## Rb2PtAs2 (Cmcm, #63)
a learned potential, harmonic, on a structure that the potential relaxed and DFT didn't results
lowest optical phonon at Γ (negative if imaginary) by a learned potential: 41 cm⁻¹
highest phonon at Γ without the LO shift by a learned potential: 288 cm⁻¹
lowest phonon among the waves that double the cell (negative if imaginary) by a learned potential: 26 cm⁻¹
most imaginary phonon (negative, or 0 if there is none) by a learned potential: 0 cm⁻¹
top of the phonon spectrum by a learned potential: 289 cm⁻¹
mean phonon frequency by a learned potential: 109 cm⁻¹

## Ba3BiO (Pm-3m, #221)
a learned potential, harmonic, on a structure that the potential relaxed and DFT didn't results
lowest optical phonon at Γ (negative if imaginary) by a learned potential: 67 cm⁻¹
highest phonon at Γ without the LO shift by a learned potential: 223 cm⁻¹
lowest phonon among the waves that double the cell (negative if imaginary) by a learned potential: 20 cm⁻¹
most imaginary phonon (negative, or 0 if there is none) by a learned potential: 0 cm⁻¹
top of the phonon spectrum by a learned potential: 288 cm⁻¹
mean phonon frequency by a learned potential: 107 cm⁻¹

## Hf3ZrC4 (Pm-3m, #221), element: Hf
a learned potential, harmonic, on a structure that the potential relaxed and DFT didn't results
lowest optical phonon at Γ (negative if imaginary) by a learned potential: 152 cm⁻¹
highest phonon at Γ without the LO shift by a learned potential: 588 cm⁻¹
lowest phonon among the waves that double the cell (negative if imaginary) by a learned potential: 112 cm⁻¹
most imaginary phonon (negative, or 0 if there is none) by a learned potential: 0 cm⁻¹
top of the phonon spectrum by a learned potential: 701 cm⁻¹
mean phonon frequency by a learned potential: 371 cm⁻¹

## Ca10Sb4O3 (I4/mmm, #139), element: Ca
a learned potential, harmonic, on a structure that the potential relaxed and DFT didn't results
lowest optical phonon at Γ (negative if imaginary) by a learned potential: 48 cm⁻¹
highest phonon at Γ without the LO shift by a learned potential: 361 cm⁻¹
lowest phonon among the waves that double the cell (negative if imaginary) by a learned potential: 24 cm⁻¹
most imaginary phonon (negative, or 0 if there is none) by a learned potential: 0 cm⁻¹
top of the phonon spectrum by a learned potential: 384 cm⁻¹
mean phonon frequency by a learned potential: 187 cm⁻¹

## Ho3N2 (P-3m1, #164), element: Ho
a learned potential, harmonic, on a structure that the potential relaxed and DFT didn't results
lowest optical phonon at Γ (negative if imaginary) by a learned potential: 74 cm⁻¹
highest phonon at Γ without the LO shift by a learned potential: 447 cm⁻¹
lowest phonon among the waves that double the cell (negative if imaginary) by a learned potential: 21 cm⁻¹
most imaginary phonon (negative, or 0 if there is none) by a learned potential: 0 cm⁻¹
top of the phonon spectrum by a learned potential: 478 cm⁻¹
mean phonon frequency by a learned potential: 236 cm⁻¹

## Zn3BeS4 (I-42m, #121)
a learned potential, harmonic, on a structure that the potential relaxed and DFT didn't results
lowest optical phonon at Γ (negative if imaginary) by a learned potential: 104 cm⁻¹
highest phonon at Γ without the LO shift by a learned potential: 535 cm⁻¹
lowest phonon among the waves that double the cell (negative if imaginary) by a learned potential: 76 cm⁻¹
most imaginary phonon (negative, or 0 if there is none) by a learned potential: 0 cm⁻¹
top of the phonon spectrum by a learned potential: 576 cm⁻¹
mean phonon frequency by a learned potential: 264 cm⁻¹

## BiAl2Se4 (P4/nnc, #126)
a learned potential, harmonic, on a structure that the potential relaxed and DFT didn't results
lowest optical phonon at Γ (negative if imaginary) by a learned potential: 33 cm⁻¹
highest phonon at Γ without the LO shift by a learned potential: 455 cm⁻¹
lowest phonon among the waves that double the cell (negative if imaginary) by a learned potential: 23 cm⁻¹
most imaginary phonon (negative, or 0 if there is none) by a learned potential: 0 cm⁻¹
top of the phonon spectrum by a learned potential: 455 cm⁻¹
mean phonon frequency by a learned potential: 182 cm⁻¹

## BaAu2Sn2 (P4/nmm, #129)
a learned potential, harmonic, on a structure that the potential relaxed and DFT didn't results
lowest optical phonon at Γ (negative if imaginary) by a learned potential: -15 cm⁻¹
highest phonon at Γ without the LO shift by a learned potential: 162 cm⁻¹
lowest phonon among the waves that double the cell (negative if imaginary) by a learned potential: -20 cm⁻¹
most imaginary phonon (negative, or 0 if there is none) by a learned potential: -20 cm⁻¹
top of the phonon spectrum by a learned potential: 167 cm⁻¹

## Bi2O2(BO3) (Cmc2_1, #36)
a learned potential, harmonic, on a structure that the potential relaxed and DFT didn't results
lowest optical phonon at Γ (negative if imaginary) by a learned potential: -144 cm⁻¹
highest phonon at Γ without the LO shift by a learned potential: 1235 cm⁻¹
lowest phonon among the waves that double the cell (negative if imaginary) by a learned potential: -102 cm⁻¹
most imaginary phonon (negative, or 0 if there is none) by a learned potential: -144 cm⁻¹
top of the phonon spectrum by a learned potential: 1262 cm⁻¹

## BaRh2Zn3 (P6/mmm, #191)
a learned potential, harmonic, on a structure that the potential relaxed and DFT didn't results
lowest optical phonon at Γ (negative if imaginary) by a learned potential: 69 cm⁻¹
highest phonon at Γ without the LO shift by a learned potential: 234 cm⁻¹
lowest phonon among the waves that double the cell (negative if imaginary) by a learned potential: 31 cm⁻¹
most imaginary phonon (negative, or 0 if there is none) by a learned potential: 0 cm⁻¹
top of the phonon spectrum by a learned potential: 239 cm⁻¹
mean phonon frequency by a learned potential: 131 cm⁻¹

## AlVO3 (R-3, #148)
a learned potential, harmonic, on a structure that the potential relaxed and DFT didn't results
lowest optical phonon at Γ (negative if imaginary) by a learned potential: 258 cm⁻¹
highest phonon at Γ without the LO shift by a learned potential: 751 cm⁻¹
lowest phonon among the waves that double the cell (negative if imaginary) by a learned potential: 169 cm⁻¹
most imaginary phonon (negative, or 0 if there is none) by a learned potential: 0 cm⁻¹
top of the phonon spectrum by a learned potential: 780 cm⁻¹
mean phonon frequency by a learned potential: 437 cm⁻¹

## corundum-type Mg4Nb2O9
a learned potential, harmonic, on a structure that the potential relaxed and DFT didn't results
lowest optical phonon at Γ (negative if imaginary) by a learned potential: 92 cm⁻¹
highest phonon at Γ without the LO shift by a learned potential: 823 cm⁻¹
lowest phonon among the waves that double the cell (negative if imaginary) by a learned potential: 49 cm⁻¹
most imaginary phonon (negative, or 0 if there is none) by a learned potential: 0 cm⁻¹
top of the phonon spectrum by a learned potential: 882 cm⁻¹
mean phonon frequency by a learned potential: 398.6 cm⁻¹

## α-MnMoO4
a learned potential, harmonic, on a structure that the potential relaxed and DFT didn't results
lowest optical phonon at Γ (negative if imaginary) by a learned potential: 20 cm⁻¹
highest phonon at Γ without the LO shift by a learned potential: 962 cm⁻¹
lowest phonon among the waves that double the cell (negative if imaginary) by a learned potential: -36 cm⁻¹
most imaginary phonon (negative, or 0 if there is none) by a learned potential: -36 cm⁻¹
top of the phonon spectrum by a learned potential: 993 cm⁻¹
experimental value: highest zone-centre phonon = 944 cm⁻¹ (powder, Raman spectroscopy)

## YPd5As (P4/mmm, #123)
a learned potential, harmonic, on a structure that the potential relaxed and DFT didn't results
lowest optical phonon at Γ (negative if imaginary) by a learned potential: 100 cm⁻¹
highest phonon at Γ without the LO shift by a learned potential: 238 cm⁻¹
lowest phonon among the waves that double the cell (negative if imaginary) by a learned potential: 46 cm⁻¹
most imaginary phonon (negative, or 0 if there is none) by a learned potential: 0 cm⁻¹
top of the phonon spectrum by a learned potential: 253 cm⁻¹
mean phonon frequency by a learned potential: 150 cm⁻¹

## Mg2Ga2Te5 (P-3m1, #164)
a learned potential, harmonic, on a structure that the potential relaxed and DFT didn't results
lowest optical phonon at Γ (negative if imaginary) by a learned potential: 28 cm⁻¹
highest phonon at Γ without the LO shift by a learned potential: 280 cm⁻¹
lowest phonon among the waves that double the cell (negative if imaginary) by a learned potential: 13 cm⁻¹
most imaginary phonon (negative, or 0 if there is none) by a learned potential: 0 cm⁻¹
top of the phonon spectrum by a learned potential: 280 cm⁻¹
mean phonon frequency by a learned potential: 135 cm⁻¹

## double perovskite Ba2MnWO6 (Fm-3m, #225)
a learned potential, harmonic, on a structure that the potential relaxed and DFT didn't results
lowest optical phonon at Γ (negative if imaginary) by a learned potential: 98 cm⁻¹
highest phonon at Γ without the LO shift by a learned potential: 820 cm⁻¹
lowest phonon among the waves that double the cell (negative if imaginary) by a learned potential: 79 cm⁻¹
most imaginary phonon (negative, or 0 if there is none) by a learned potential: 0 cm⁻¹
top of the phonon spectrum by a learned potential: 820 cm⁻¹
mean phonon frequency by a learned potential: 302 cm⁻¹
experimental value: highest zone-centre phonon = 810 cm⁻¹ (powder, Raman)

## TiTe5 (Cmcm, #63)
a learned potential, harmonic, on a structure that the potential relaxed and DFT didn't results
lowest optical phonon at Γ (negative if imaginary) by a learned potential: 26 cm⁻¹
highest phonon at Γ without the LO shift by a learned potential: 277 cm⁻¹
lowest phonon among the waves that double the cell (negative if imaginary) by a learned potential: 4 cm⁻¹
most imaginary phonon (negative, or 0 if there is none) by a learned potential: 0 cm⁻¹
top of the phonon spectrum by a learned potential: 278 cm⁻¹
mean phonon frequency by a learned potential: 122 cm⁻¹

## LaBiO3 (R3c)
a learned potential, harmonic, on a structure that the potential relaxed and DFT didn't results
lowest optical phonon at Γ (negative if imaginary) by a learned potential: 88 cm⁻¹
highest phonon at Γ without the LO shift by a learned potential: 568 cm⁻¹
lowest phonon among the waves that double the cell (negative if imaginary) by a learned potential: 33 cm⁻¹
most imaginary phonon (negative, or 0 if there is none) by a learned potential: 0 cm⁻¹
top of the phonon spectrum by a learned potential: 586 cm⁻¹
mean phonon frequency by a learned potential: 258 cm⁻¹

## WC-type MoN (P-6m2, #187)
a learned potential, harmonic, on a structure that the potential relaxed and DFT didn't results
lowest optical phonon at Γ (negative if imaginary) by a learned potential: 509 cm⁻¹
highest phonon at Γ without the LO shift by a learned potential: 529 cm⁻¹
lowest phonon among the waves that double the cell (negative if imaginary) by a learned potential: 132 cm⁻¹
most imaginary phonon (negative, or 0 if there is none) by a learned potential: 0 cm⁻¹
top of the phonon spectrum by a learned potential: 590 cm⁻¹
mean phonon frequency by a learned potential: 340 cm⁻¹

## Al2GeTe (I-42d, #122)
a learned potential, harmonic, on a structure that the potential relaxed and DFT didn't results
lowest optical phonon at Γ (negative if imaginary) by a learned potential: 74 cm⁻¹
highest phonon at Γ without the LO shift by a learned potential: 397 cm⁻¹
lowest phonon among the waves that double the cell (negative if imaginary) by a learned potential: 56 cm⁻¹
most imaginary phonon (negative, or 0 if there is none) by a learned potential: 0 cm⁻¹
top of the phonon spectrum by a learned potential: 411 cm⁻¹
mean phonon frequency by a learned potential: 207 cm⁻¹

## SrZn2Sb2 (P-3m1)
a learned potential, harmonic, on a structure that the potential relaxed and DFT didn't results
lowest optical phonon at Γ (negative if imaginary) by a learned potential: 48 cm⁻¹
highest phonon at Γ without the LO shift by a learned potential: 175 cm⁻¹
lowest phonon among the waves that double the cell (negative if imaginary) by a learned potential: 16 cm⁻¹
most imaginary phonon (negative, or 0 if there is none) by a learned potential: 0 cm⁻¹
top of the phonon spectrum by a learned potential: 191 cm⁻¹
mean phonon frequency by a learned potential: 117 cm⁻¹

## K2TlGdI6 (P2_1/c, #14)
a learned potential, harmonic, on a structure that the potential relaxed and DFT didn't results
lowest optical phonon at Γ (negative if imaginary) by a learned potential: 12 cm⁻¹
highest phonon at Γ without the LO shift by a learned potential: 139 cm⁻¹
lowest phonon among the waves that double the cell (negative if imaginary) by a learned potential: -9 cm⁻¹
most imaginary phonon (negative, or 0 if there is none) by a learned potential: -9 cm⁻¹
top of the phonon spectrum by a learned potential: 154 cm⁻¹

## Ga8Sb7As (F-43m, #216)
a learned potential, harmonic, on a structure that the potential relaxed and DFT didn't results
lowest optical phonon at Γ (negative if imaginary) by a learned potential: 45 cm⁻¹
highest phonon at Γ without the LO shift by a learned potential: 236 cm⁻¹
lowest phonon among the waves that double the cell (negative if imaginary) by a learned potential: 40 cm⁻¹
most imaginary phonon (negative, or 0 if there is none) by a learned potential: 0 cm⁻¹
top of the phonon spectrum by a learned potential: 245 cm⁻¹
mean phonon frequency by a learned potential: 152 cm⁻¹

## In5Te6 (C2/m)
a learned potential, harmonic, on a structure that the potential relaxed and DFT didn't results
lowest optical phonon at Γ (negative if imaginary) by a learned potential: 45 cm⁻¹
highest phonon at Γ without the LO shift by a learned potential: 145 cm⁻¹
lowest phonon among the waves that double the cell (negative if imaginary) by a learned potential: 30 cm⁻¹
most imaginary phonon (negative, or 0 if there is none) by a learned potential: 0 cm⁻¹
top of the phonon spectrum by a learned potential: 147 cm⁻¹
mean phonon frequency by a learned potential: 89 cm⁻¹

## SiSeS (P2_1/c, #14)
a learned potential, harmonic, on a structure that the potential relaxed and DFT didn't results
lowest optical phonon at Γ (negative if imaginary) by a learned potential: 58 cm⁻¹
highest phonon at Γ without the LO shift by a learned potential: 601 cm⁻¹
lowest phonon among the waves that double the cell (negative if imaginary) by a learned potential: 25 cm⁻¹
most imaginary phonon (negative, or 0 if there is none) by a learned potential: 0 cm⁻¹
top of the phonon spectrum by a learned potential: 610 cm⁻¹
mean phonon frequency by a learned potential: 269 cm⁻¹

## ZnCN2 (R-3m, #166)
a learned potential, harmonic, on a structure that the potential relaxed and DFT didn't results
lowest optical phonon at Γ (negative if imaginary) by a learned potential: 183 cm⁻¹
highest phonon at Γ without the LO shift by a learned potential: 2058 cm⁻¹
lowest phonon among the waves that double the cell (negative if imaginary) by a learned potential: 37 cm⁻¹
most imaginary phonon (negative, or 0 if there is none) by a learned potential: 0 cm⁻¹
top of the phonon spectrum by a learned potential: 2321 cm⁻¹
mean phonon frequency by a learned potential: 546 cm⁻¹

## YAlC (Cmcm, #63), element: C
a learned potential, harmonic, on a structure that the potential relaxed and DFT didn't results
lowest optical phonon at Γ (negative if imaginary) by a learned potential: 161 cm⁻¹
highest phonon at Γ without the LO shift by a learned potential: 612 cm⁻¹
lowest phonon among the waves that double the cell (negative if imaginary) by a learned potential: 46 cm⁻¹
most imaginary phonon (negative, or 0 if there is none) by a learned potential: 0 cm⁻¹
top of the phonon spectrum by a learned potential: 646 cm⁻¹
mean phonon frequency by a learned potential: 323 cm⁻¹

## HfGeS3 (Pnma, #62)
a learned potential, harmonic, on a structure that the potential relaxed and DFT didn't results
lowest optical phonon at Γ (negative if imaginary) by a learned potential: 27 cm⁻¹
highest phonon at Γ without the LO shift by a learned potential: 349 cm⁻¹
lowest phonon among the waves that double the cell (negative if imaginary) by a learned potential: 19 cm⁻¹
most imaginary phonon (negative, or 0 if there is none) by a learned potential: 0 cm⁻¹
top of the phonon spectrum by a learned potential: 349 cm⁻¹
mean phonon frequency by a learned potential: 203 cm⁻¹

## In3TeSe3 (C2/m, #12)
a learned potential, harmonic, on a structure that the potential relaxed and DFT didn't results
lowest optical phonon at Γ (negative if imaginary) by a learned potential: 7 cm⁻¹
highest phonon at Γ without the LO shift by a learned potential: 250 cm⁻¹
lowest phonon among the waves that double the cell (negative if imaginary) by a learned potential: -18 cm⁻¹
most imaginary phonon (negative, or 0 if there is none) by a learned potential: -19 cm⁻¹
top of the phonon spectrum by a learned potential: 257 cm⁻¹

## MnP-type IrSi (Pnma)
a learned potential, harmonic, on a structure that the potential relaxed and DFT didn't results
lowest optical phonon at Γ (negative if imaginary) by a learned potential: 90 cm⁻¹
highest phonon at Γ without the LO shift by a learned potential: 432 cm⁻¹
lowest phonon among the waves that double the cell (negative if imaginary) by a learned potential: 47 cm⁻¹
most imaginary phonon (negative, or 0 if there is none) by a learned potential: -26 cm⁻¹
top of the phonon spectrum by a learned potential: 463 cm⁻¹

## Fe3CrV4O16 (C2, #5)
a learned potential, harmonic, on a structure that the potential relaxed and DFT didn't results
lowest optical phonon at Γ (negative if imaginary) by a learned potential: 70 cm⁻¹
highest phonon at Γ without the LO shift by a learned potential: 947 cm⁻¹
lowest phonon among the waves that double the cell (negative if imaginary) by a learned potential: 57 cm⁻¹
most imaginary phonon (negative, or 0 if there is none) by a learned potential: 0 cm⁻¹
top of the phonon spectrum by a learned potential: 1025 cm⁻¹
mean phonon frequency by a learned potential: 401 cm⁻¹